Calculated properties

crystal, space group, case, theory, remark, calculated electronic band gap [eV], measured
Ca2Pt2Al, Immm, +1.5% uniaxial strain along [001], WC, -, 0.00, -
La6N2Sn3, I4/mmm, -, HSE06, -, 0.00, -
MgGeZn4O6, P3, -, PBEsol, -, 1.64, -
CCrHfN, Fdd2, -, GAM, -, 0.00, -
CoNi2Pd2, I4/mmm, -, PBEsol, -, 0.00, -
Rh2Si2U, P4/nmm, -, HSE06, -, 0.00, -
GeMn2Ru4Si, P4/mmm, at the lattice parameters of Mn2Co4SiGe, PBEsol+DMFT, -, 0.00, -
Bi2O6Pb, P-31m, -, rSCAN, -, 0.89, "optical gap 1.92 eV (PbSb2O6 type, diffuse reflectance)"
krypton, P63/mmc, -, optB86b-vdW, -, 7.18, Kr (Fm-3m): optical gap 10.17 eV (n=1 exciton in vacuum-ultraviolet absorption)
MoSSe9Ta4, R3m, "(0001) plane strained biaxially by +2.4%, remaining dimensions unchanged", BEEF-vdW, -, 0.00, -
C2H2N2O, Pnma, at 1 GPa, B1WC, -, 5.25, -
FeNi3PdRe3, P4mm, at the lattice parameters of Co3FePdNi3, HSE06, -, 0.00, -
BBrO3Pb2, P321, -, DD-r2SCANH, -, 5.04, band gap 3.33 eV (UV absorption edge)
LuScSi, I4/mmm, under biaxial strain of -2% in the (001) plane, PBEsol, -, 0.00, -
Be3Hg2Se3Te2, Cm, -, GW (G0W0@r2SCAN), -, 1.46, -
KNaLiNiO2, I-4m2, -, HSE06, "doubtful: the run may have ended in a false, metastable or unconverged electronic or spin state", 0.00, -
HfMoNb2, Immm, at the lattice parameters of TiNb2Mo, r2SCAN, -, 0.00, -
Cd3Hg2Te6Zn, P3m1, under biaxial strain of +2.4% in the (0001) plane, LDA, -, 0.00, -
MnPd2Al4, R-3m, no spin, HSE06, -, 0.00, -
Cl8Hg2K2Pd, C2/m, "(100) plane strained biaxially by +3%, remaining dimensions unchanged", HSE06, -, 3.53, -
CsCl-type InRh, Pm-3m, under biaxial strain of -1.5% in the (001) plane, HSE06, -, 0.00, -
AsBaNa6, R-3m, -, r2SCAN, -, 0.00, -
Fe8S4Se3Te, I4mm, +3.6% [100] uniaxial strain, rev-vdW-DF2, -, 0.00, -
Cu3O4Sr, Cmmm, -, HSE06, doubtful, 2.66, -